Simulation summary

Cd$_5$HgSe$_5$Te (space group P3m1) by Stillinger-Weber (force field) → Voigt–Reuss–Hill shear modulus 25.95 GPa, VRH Young's modulus 66.44 GPa, elastic tensor component C$_{11}$ 85.44 GPa, elastic tensor component C$_{12}$ 33.57 GPa, elastic tensor component C$_{13}$ 30.73 GPa, elastic tensor component C$_{33}$ 92.38 GPa
In$_2$MnRh (space group Fm$\bar{3}$m), at 3 GPa by TPSS → total magnetic moment per atom 1.00 μB per atom
A-type O$_3$Y$_2$, (11$\bar{2}$0) biaxial strain, ε = +1% by DFT (PBEsol) → mean atomic volume 13.4 Å3/atom; vs experiment: unstrained O3Y2 (Ia-3): volume = 14.87 Å³/atom (diffraction)
ClN$_2$PTa$_2$ (space group Pc) by DFT (PBE) → unit cell dimension a 6.016 Å, cell length b 5.332 Å, unit-cell edge length c 5.562 Å, ρ$_{calc}$ 8.689 g/cc, mean nearest-neighbour distance 2.223 Å, β (conventional cell) 102.1 deg
ordered Na$_{1.5}$Li$_{0.5}$ZnS$_2$ (space group Imm2) by MACE-MPA-0 (machine-learned potential) → lowest zone-center optical phonon frequency (negative if imaginary) 29.53 cm-1
O$_2$Sn (space group P6$_2$22) by DFT (PBE) → mean atomic volume 23.3 Å3/atom; vs experiment: O2Sn (P42/mnm): volume = 11.91 Å³/atom (diffraction)
ScPb2SbO6 (space group Imm2) by DFT (LDA) → average electron effective mass 0.35 m0
Ga$_3$O$_{12}$Sc$_3$W (space group R3) by DFT (PBEsol) → mean atomic volume 10.8 Å3/atom
Al$_8$Cu$_2$PtRh (space group C222) by DFT (PBE) → average DOS within approximately ±0.4 eV of the Fermi level 0.400 states/eV per atom
ordered Mg$_{0.5}$Cd$_{0.5}$O (space group P4/mmm) by DFT (PBE) → mean atomic volume 12.0 Å3/atom
α-PbO2-type O$_2$Ti, uniaxial strain ∥ [010]: -2% by DFT (r2SCAN) → directionally averaged hole effective mass (harmonic mean) 2.004 m0, strain energy 3.230 meV/atom, applied uniaxial stress (σ > 0 for tension) -4.784 GPa; vs experiment: unstrained O2Ti (anatase, I41/amd): hole mass = 0.8 m_e
Ba2ZrTiO6 (space group P4mm), started as Cm by HSEsol → theoretical bandgap 3.80 eV; vs experiment: Ba2ZrTiO6 (alloy, Pm-3m): band gap = 3.3 eV (diffuse reflectance)
Cu$_3$Pd$_3$Sn$_2$ (space group R3m) by PET-OMat-S (machine-learned potential) (remark: without LO-TO splitting) → maximum zone-center phonon frequency (no LO-TO splitting) 192 cm-1
LiCl (space group P63mc) by RPBE → theoretical lowest direct band-gap energy E$_{dir}$ 6.371 eV; vs experiment: LiCl (Fm-3m): band gap = 9.4 eV
BaPbSn2O6 (space group P4/mmm), -1% uniaxial strain along [110] by SevenNet-l3i5 (machine-learned potential) → strain energy 0.959 meV/atom, applied uniaxial stress (σ > 0 for tension) -2.141 GPa
AlTaO4 (space group I41md) by DFT (LDA) → theoretical lowest direct band-gap energy E$_{dir}$ 2.484 eV
ordered Ga$_{0.5}$Al$_{0.5}$Sb$_{0.75}$P$_{0.25}$ (space group P3m1), (0001) biaxial strain, ε = -1.5% by PET-OMat-S (machine-learned potential) → strain energy 4.758 meV/atom, mean in-plane stress σ$_∥$ (positive = tensile) -1.877 GPa
AgCuSn$_2$ (space group P3m1) by MACE-MPA-0 (machine-learned potential) → elastic tensor component C$_{44}$ 23.14 GPa, ν (Hill average) 0.384, polycrystalline longitudinal sound velocity 3.119 km/s, transverse elastic wave velocity in the polycrystal 1.354 km/s, Debye temperature from elastic constants 163.3 K
ZrNbTi2O8 (space group C222), +2.4% biaxial strain in the (010) plane, other dimensions held by DFT (LDA) (remark: doubtful) → largest local magnetic moment (spin contribution) 0.002 μ_B
PTa (space group I4$_1$md), -4.5% uniaxial deformation along [100], cell otherwise fixed by DFT (r2SCAN) → theoretical bandgap 0.00 eV; vs experiment: unstrained PTa (I41md): band gap = 0 eV (metallic, no gap)
GeSe, 2D sheet, -3% in-plane biaxial strain by DFT (PBE) → lowest zone-center optical phonon frequency (negative if imaginary) 74.22 cm-1
CdO$_2$Sn (space group P2$_1$/m), in the unit cell of MgSnO$_2$ by HSE06@PBE → theoretical lowest direct band-gap energy E$_{dir}$ 1.869 eV
Fe3Ni3O8 (space group Imm2), +1.6% uniaxial strain along [001] by DFT (LDA) (remark: doubtful) → total magnetic moment per atom 0.43 μB per atom
ordered Hf$_{0.25}$Zr$_{0.5}$Ti$_{0.25}$Si (space group Pm), (001) biaxial strain, ε = -2% by DFT (PBE) → strain energy 13.87 meV/atom, mean in-plane stress σ$_∥$ (positive = tensile) -6.727 GPa
As$_3$BGa$_2$ (space group P3m1), (0001) biaxial strain, ε = -1% by DFT (PBE) → strain energy 2.250 meV/atom, mean in-plane stress σ$_∥$ (positive = tensile) -1.696 GPa
ClIn (space group Cmcm) by DFT (PBEsol) → K$_0$ 22 GPa
Mn3Pt (space group P-4m2), -0.75% biaxial strain in the (001) plane by SevenNet-0 (machine-learned potential) (remark: doubtful) → strain energy 0.818 meV/atom, mean in-plane stress σ$_∥$ (positive = tensile) -1.429 GPa
Mg$_4$O$_7$Zn$_3$ (space group R$\bar{3}$m), R$\bar{3}$m-ordered, unlike-pair fraction 29% by rigid-ion Morse (force field) → mean atomic volume 9.3 Å3/atom
As$_2$SrZr (space group R$\bar{3}$m) by DFT (PBE) → average DOS within approximately ±0.2 eV of the Fermi level 0.157 states/eV per atom, mean Fermi speed 5.588 10⁵ m/s
AlIn$_2$N$_3$ (space group P6$_3$mc) by DFT (PBE) → lowest zone-center optical phonon frequency (negative if imaginary) 52.25 cm-1
Au2ClI (space group P4mm) by PBE+D3(BJ) → ΔE$_f$ 0.01 eV/atom
Ag$_2$Au$_3$In$_2$Sn$_2$ (space group Imm2), (100) biaxial strain, ε = -2.25% by SevenNet-0 (machine-learned potential) → mean atomic volume 23.8 Å3/atom